Simulation summary

| Crystal | Space group | Case | Functional | Remark | Result | observed |
|---|---|---|---|---|---|---|
| monoclinic Ru3Mo2W3 | Pm | at 5 GPa | r2SCAN | - | lattice constant a 5.450 Å; lattice constant b 4.396 Å; lattice constant c 5.457 Å; density 14.60 g/cm³; mean distance to the nearest neighbour 2.634 Å; shortest distance from W to its first shell of neighbours 2.593 Å | - |
| orthorhombic ZnPt2Ca2 | Immm | - | MACE-MPA-0 (machine-learned potential) | - | volume 21.4 Å³/atom | - |
| hexagonal GaNiZr | P-62m | - | r2SCAN | - | density of states within about 0.2 eV of the Fermi level 0.348 states/eV per atom | - |
| trigonal Zn4HgCdS6 | P3m1 | - | PET-OMAD-S+D3(BJ) (machine-learned potential) | - | elastic constant C44 20.82 GPa; Poisson's ratio (Hill average) 0.348; longitudinal speed of sound in a polycrystal 4.521 km/s; transverse speed of sound in a polycrystal 2.183 km/s; elastic Debye temperature 267.2 K | - |
| C4H3P3 | Pc | - | r2SCAN+D3(BJ) | - | volume 15.3 Å³/atom | - |
| Sr2AuP | R3m | - | PBEsol | - | lowest optical phonon at the zone centre (negative if imaginary) 60.46 cm⁻¹ | - |
| hexagonal Al3Cu2Y | P6/mmm | - | r2SCAN | - | formation energy -0.49 eV/atom | - |
| trigonal Ti3Se4Te2 | P3m1 | at 3 GPa | r2SCAN+D3(BJ) | - | calculated band gap 0.00 eV | - |
| AgLiCdSiSe4 | I-4 | - | PBEsol | - | volume 24.2 Å³/atom | - |
| V3CoAl2B | Fd-3m | - | PBE | - | largest spin moment on one atom 0.000 μB | - |
| MnFe2Co4Pt2 | P3m1 | -1% biaxial strain in the (0001) plane | r2SCAN | - | calculated band gap 0.00 eV | - |
| rhombohedral CdKN3O6 | R3 | - | PBEsol | - | bulk modulus 32 GPa | - |
| MnNi4Ge6 | I-42m | - | r2SCAN | - | volume 15.0 Å³/atom | - |
| monoclinic Pt3Ir4Fe2 | C2/m | - | PET-OMat-S (machine-learned potential) | not the ground state | volume 14.1 Å³/atom | - |
| Ca2LaRuO6 | P-1 | - | MACE-MPA-0+D3(BJ) (machine-learned potential) | doubtful | bulk modulus 129 GPa | - |
| Ni5CuSb2 | R-3m | - | SOGGA | - | calculated band gap 0.00 eV | - |
| BaSrPBr | R3m | - | HSE06 | - | calculated band gap 2.21 eV | - |
| orthorhombic MnO3Cl | Cmc21 | - | HSE06+D3 | - | calculated smallest direct gap 3.243 eV | - |
| monoclinic C13H10N4S5 | C2 | at 1 GPa | HSE06+D3(BJ) | - | calculated smallest direct gap 1.053 eV | - |
| K3SeO4F | P-43m | - | PET-OMat-S (machine-learned potential) | - | shear modulus (Hill average) 11.95 GPa; Young's modulus (Hill average) 31.42 GPa; elastic constant C11 39.25 GPa; elastic constant C12 22.84 GPa; elastic constant C44 15.37 GPa; Poisson's ratio (Hill average) 0.315 | - |
| monoclinic RbAsH4 | C2 | - | PET-OMat-S (machine-learned potential) | doubtful: it relaxed to a cell whose proportions differ from the given one's by over 8% | formation energy 0.02 eV/atom | - |
| A15 Mo3Ge | Pm-3n | - | HSE06 | - | formation energy -0.17 eV/atom | formation enthalpy -21 kJ/mol |
| monoclinic HgCu2GeSe3Te | Cm | - | r2SCAN | - | lattice constant a 8.354 Å; lattice constant b 8.327 Å; lattice constant c 6.981 Å; density 6.466 g/cm³; mean distance to the nearest neighbour 2.467 Å; β of the conventional cell 126.0 ° | - |
| monoclinic KH2PO3Se | Cm | - | mBJ | - | calculated band gap 5.94 eV | - |
| tetragonal Ni2Ru4Lu5Y | I4/mmm | - | HSEsol | - | volume 17.8 Å³/atom | - |
| tetragonal Al6Ni2Co3Rh | I4/mmm | - | r2SCAN | doubtful | elastic constant C44 144.3 GPa; Poisson's ratio (Hill average) 0.243; longitudinal speed of sound in a polycrystal 7.072 km/s; transverse speed of sound in a polycrystal 4.121 km/s; elastic Debye temperature 595.7 K | - |
| monoclinic scandium dioxide | C2/m | - | r2SCAN | - | calculated band gap 3.93 eV | - |
| cubic RuNbK2O6 | Fm-3m | - | r2SCAN | - | density of states within about 0.2 eV of the Fermi level 0.540 states/eV per atom; shear modulus (Hill average) 120.3 GPa; Young's modulus (Hill average) 298.9 GPa; elastic constant C11 411.1 GPa; elastic constant C12 84.64 GPa; elastic constant C44 97.89 GPa | - |
| tetragonal SiGeO4 | I-4 | - | HSEsol | - | calculated smallest direct gap 6.786 eV | - |
| cubic CoRhMnGe | F-43m | +2% strain applied along the [111] axis | PBEsol | - | lattice constant a 5.866 Å; density 9.529 g/cm³; mean distance to the nearest neighbour 2.522 Å; shortest distance from Ge to its first shell of neighbours 2.517 Å; longest distance from Ge to its first shell of neighbours 2.608 Å; mean transverse strain -0.561 % | CoRhMnGe (LiMgPdSn-type (Y-type) cubic Heusler, F-43m): a = 5.89 Å (300 K, powder XRD) |
| monoclinic Sn2Zn2Rb3Cs | Pm | - | HSE12s | - | calculated band gap 0.79 eV | - |
| RuIrAg3Al5 | Cm | on the lattice of RuIrCu3Al5 | HSE06 | - | density of states within about 0.2 eV of the Fermi level 0.225 states/eV per atom | - |